Computed values

compound, space group, theory, V/N [Å3/atom], lab value
Ac4As3Se, Cmmm, r2SCAN, 32.9, -
UBa2N3, C2/c, r2SCAN, 18.8, -
ZnCdTe2, I-42d, r2SCAN+rVV10, 31.4, -
Ag2Sn2Te3, P21/c, r2SCAN+rVV10, 28.9, -
Pb3NiLa5, P63/mcm, r2SCAN, 32.2, -
Cd2MgO3, P-3m1, HSEsol, 11.5, -
CdAg2SiTeSe3, Cm, HSE06, 27.3, -
Nb5Sr5O17, Pnnm, HSE06, 13.7, "volume = 13.62 Å³/atom (295 K, diffraction)"
Sr2Ag3In, Cm, revTPSS, 25.8, -
YPo, Fm-3m, r2SCAN, 31.8, volume = 30.53 Å³/atom (diffraction)
Sb2Se2S, Pnma, HSE06+D3, 25.1, -
Al4Ta2C5, R-3m, r2SCAN, 11.2, -
Ni7SbAs2, P63cm, r2SCAN+rVV10, 12.5, -
Fe17Re12, I-43m, r2SCAN, 13.7, -
Ta2O13Se4, Pc, r2SCANh, 14.2, -
LaMnN2, Pmmn, r2SCAN, 13.4, -
V2PtC, P63/mmc, r2SCAN, 11.7, -
Zr5As2Te4, R-3m, r2SCAN+rVV10, 24.4, -
cristobalite-like germanium(IV) selenide, I-42d, r2SCAN+rVV10, 27.0, -
SnIrCa, P4/nmm, r2SCAN+rVV10, 22.8, -
Ti3Sr2O8, Cmmm, r2SCAN, 11.7, -
Fe2Sr3O5, Immm, HSE06, 14.5, -
Au2ThSi2, I4/mmm, r2SCAN, 19.1, -
Th4C3, R-3m, r2SCAN+D4, 21.8, -
BiSc3O, Pm-3m, r2SCAN+rVV10, 18.0, -
Mg3CuO4, Pm-3m, r2SCAN, 9.3, -
antiperovskite AlCe3N, -, r2SCAN, 24.0, -
Cu2HgSiS4, Pmn21, r2SCANh, 19.2, -
AlGaSb2, R3m, HSEsol, 28.4, -
ZnCu2SiSeS3, Cm, HSE06, 19.0, -
GaBe2CuTe4, I-4, r2SCAN+rVV10, 24.5, -
SnCd3K2P4, Cm, HSEsol, 25.2, -